Simulation summary

Formula  Symmetry  System  Theory  Remark  Maximum zone-center phonon frequency (no LO-TO splitting) [cm⁻¹]  experiment
strontium lanthanum gallate (SrLaGaO4)  I4mm, tetragonal  (100) in-plane biaxial strain of -1.5%  GGA-PBEsol  without LO-TO splitting  701  unstrained SrLaGaO4 (alloy, I4/mmm): highest zone-centre phonon = 663.2 cm⁻¹ (300 K, infrared reflectance fit)
double perovskite Ba2ScNbO6  Fm-3m  +1.6% biaxial strain in the (001) plane  GGA-PBEsol  without LO-TO splitting  774  -
ScSi2NbO8  I-4m2, tetragonal  -  MACE-MPA-0 (machine-learned potential)  without LO-TO splitting  977  -
β-silicon nitride  -  -  PET-MAD-S 1.6 (machine-learned potential)  without LO-TO splitting  1044  highest zone-centre phonon = 1047 cm⁻¹ (Raman)
AlScTa2O8  I-4, tetragonal  -  MACE-MPA-0 (machine-learned potential)  without LO-TO splitting  790  -
zirconium diselenide (ZrSe2)  P2_1/c, monoclinic  -  GGA-PBEsol  without LO-TO splitting  247  -
ordered W0.5Mo0.5  Cmme, orthorhombic  under an applied pressure of 12 GPa  GGA-PBEsol  without LO-TO splitting  279  -
TiWAl2  Pmmm, orthorhombic  -  EAM (force field)  without LO-TO splitting  280  -